At the AM05 level, Sc2PCl [Fmmm] (at 3 GPa) shows a density of states within about 0.2 eV of the Fermi level of 0.682 states/eV per atom.

At the Tersoff (force field) level, 8H-SiC (biaxially strained by -0.75% in the (0001) plane) shows a volume of 10.2 Å³ per atom. When unstrained SiC (8-layer polytype, P63mc) is measured, the volume is 10.34 Å³/atom (diffraction).

According to GGA-PBEsol, Nb2LiKO6 [R32] (at 8 GPa) has a mean electron effective mass of 0.50 electron masses.

At the HSEsol level, a 2D sheet of Sb2Te3 shows a calculated smallest direct gap of 1.170 eV.

According to PET-OMAD-S (machine-learned potential), Pt2BaS3 [P41212] (biaxially strained by +1.6% in the (001) plane) has a volume of 23.7 Å³ per atom. Experimentally, unstrained Pt2BaS3 (P41212) has a volume of 23.55 Å³/atom (diffraction).

According to PBE0@PBE, Al2PAs [R3m] has a calculated band gap of 2.69 eV.

According to GGA-PBEsol, RuScBa2O6 [Fm-3m] has a volume of 13.3 Å³ per atom.

At the PBE+D3(BJ) level, SbNbCl8 [C2/m] shows a formation energy of -1.02 eV per atom.

According to CHGNet 0.3.0 (machine-learned potential), rhombohedral TiBaO3 [R3m] has a volume of 13.6 Å³ per atom. When TiBaO3 (R3m) is measured, the volume is 12.84 Å³/atom (diffraction).

According to PET-OMat-S (machine-learned potential), BaNa2NCl [P4/mmm] has an elastic constant C44 of 17.24 GPa.

At the PET-OMat-S (machine-learned potential) level, Mg2Na4SeS3 [Fmm2] (under uniaxial strain of +4.5% in the [010] direction) shows an energy relative to the unstrained cell of 6.216 meV/atom and a uniaxial stress, positive in tension of 1.728 GPa.

According to MACE-MPA-0 (machine-learned potential), WCo7 [Pmm2] has a lowest optical phonon at the zone centre (negative if imaginary) of 73.51 cm⁻¹.

According to GGA-PBE, MoK2Cl3Br3 [R3m] has a net magnetic moment of 0.22 μB per atom.

At the r²SCAN level, KMn4O8 [C2/m] shows a largest spin moment on one atom of 3.740 μB.

At the HSE06@PBE level, a 2D sheet of Sb8Se6Te5S (isotropic in-plane strain of +1%) shows a calculated band gap of 0.89 eV.

At the LDA level, MoWO4 [P-6m2] (under uniaxial strain of -0.5% in the [1-100] direction) shows a calculated band gap of 0.48 eV.

At the LAK level, PbGe3 [P-4m2] shows a formation energy of 0.17 eV per atom.

At the GGA-PBE level, SnSi5C4Ge2 [P3m1] shows a bulk modulus of 112 GPa.

At the AM05 level, Cu [Cmcm] shows a calculated band gap of 0.00 eV. In experiments on Cu (Fm-3m), the band gap is 0 eV (a metal, no gap).

At the GGA-PBEsol level, Nb2CdSe6 [P42/mnm] shows a density of states within about 0.4 eV of the Fermi level of 0.395 states/eV per atom.

At the SevenNet-0 (machine-learned potential) level, Mn6GaSnC2 [P4/mmm] (remark: without LO-TO splitting) shows a highest zone-center phonon frequency of 578 cm⁻¹.

According to GGA-PBEsol, FeCr2S4 [Fd-3m] (-1.2% uniaxial strain along [110]) has a density of states within about 0.4 eV of the Fermi level of 0.524 states/eV per atom, a spin polarisation near the Fermi level of 77.02 %, a largest spin moment on one atom of 2.639 μB, an energy relative to the unstrained cell of 0.753 meV/atom and a uniaxial stress, positive in tension of -1.237 GPa. In the lab, FeCr2S4 (Fd-3m) shows an ordered moment of 3.69 μB (for Fe, at 4 K, by neutron diffraction, on a powder).

According to r2SCAN+rVV10, Sb2CoAlO6 [Pmm2] has a net magnetic moment of 0.40 μB per atom.

According to PBEsol+D3, α-Si3N4 [P31c] (remark: doubtful: it includes the strain energy of another functional's geometry) has a formation energy of -1.44 eV per atom. When it is measured, the formation enthalpy is -828.7 kJ/mol (powder, 298.15 K, fluorine combustion calorimetry).

According to SevenNet-0 (machine-learned potential), SnHfZn2O6 [R3] (biaxially strained by +2.4% in the (11-20) plane) has an energy relative to the unstrained cell of 10.36 meV/atom and a mean in-plane stress, positive in tension of 5.699 GPa.

According to r²SCAN, Cd4CsAs3 [R-3m] has a volume of 28.3 Å³ per atom. As measured, Cd4CsAs3 (P4/mmm) has a volume of 27.29 Å³/atom (200 K, diffraction).

According to RPBE, Co2MgO3 [P3m1] (at 16 GPa) has a net magnetic moment of 0.81 μB per atom.

According to r²SCAN, ZnMgSi2O6 [C2/c] (shear strain of +0.75% between the [100] and [010] directions) (remark: doubtful: the cell may not be fully relaxed) has a calculated smallest direct gap of 4.861 eV.

At the GGA-PBEsol level, Ge3Si13 [Pm] shows a mean electron effective mass of 0.26 electron masses.

At the r²SCAN level, defect chalcopyrite Ga2ZnSe4 [I-4] (biaxially strained by +2% in the (001) plane) shows a hole mass (harmonic mean over directions) of 0.395 m_e, an energy relative to the unstrained cell of 3.289 meV/atom and a mean in-plane stress, positive in tension of 1.167 GPa.

According to LAK, TaNb7N8 [Fmm2] (remark: doubtful: it includes the strain energy of another functional's geometry) has a formation energy of -1.26 eV per atom.

According to PET-MAD-S 1.6+D3(BJ) (machine-learned potential), a 2D sheet of ScSbSe2Te has a mean in-plane Young's modulus of the sheet of 61.81 N/m.